Computed values

When neutral antisite nickel on the copper sublattice (Ni_Cu) (next to 4 Ag, 4 Cu and 4 Sn) in Sn2NiCu3Ag2 (#25) (calculated in a cell of 32 atoms) is calculated with BLYP, the near-Fermi-level density of states (DOS, window half-width ≈ 0.4 eV) is 0.378 states/eV per atom.
When the (11-20) surface of CrAlF6 (R-3) (5.0 Å film) is calculated with DFT (r2SCAN), the CBM depth below vacuum is 6.36 eV.
We ran DFT (LDA) on SnTe3 (#123) (remark: doubtful) and found that its avg. Fermi velocity vF is 10.23 10⁵ m/s.
When Cu2Mg2Ca (#36) is calculated with DFT (LDA) (remark: doubtful), the near-Fermi-level density of states (DOS, window half-width ≈ 0.2 eV) is 0.482 states/eV per atom.
We ran AM05 on Sb substituting for As in Sc3AsTe3 (P21/m) (1 in 4) and found that its near-Fermi-level density of states (DOS, window half-width ≈ 0.4 eV) is 0.216 states/eV per atom.
We ran hybrid DFT (HSE06) on the (110) surface of YIrGe (Pnma) (7.2 Å film) and found that its E_vac − EF is 3.83 eV.
When the (010) face of VCa2O4 (#55) (d_slab = 4.6 Å) is calculated with DFT (r2SCAN), the highest spin moment of any atom is 0.872 μ_B.
When the (10-10) face of TlRbI2 (#166) (d_slab = 8.7 Å) is calculated with hybrid DFT (HSE06), the CBM depth below vacuum is 2.44 eV.
When AuYSrSe3 (#63) is calculated with MS1 (remark: doubtful: it includes the strain energy of another functional's geometry), the enthalpy of formation is -1.57 eV per atom.
We ran PET-OMat-S (machine-learned potential) on PaCl4 (#141) and found that its mean atomic volume is 27.5 Å³ per atom. As measured, it has a volume of 26.25 Å³/atom (diffraction).
When the (001) surface of TaRh2 (Cmcm) (9.7 Å film) is calculated with DFT (PBEsol), the near-Fermi-level density of states (DOS, window half-width ≈ 0.2 eV) is 0.699 states/eV per atom.
When Ga2CuAsTe2 (#119) is calculated with PET-MAD-S 1.6 (machine-learned potential), the isotropic shear modulus μ (Hill approximation) is 28.58 GPa, the Hill-averaged Young's modulus is 72.98 GPa, the second-order elastic constant C11 is 98.49 GPa, the second-order elastic constant C12 is 22.10 GPa, the second-order elastic constant C13 is 42.09 GPa and the second-order elastic constant C33 is 80.41 GPa.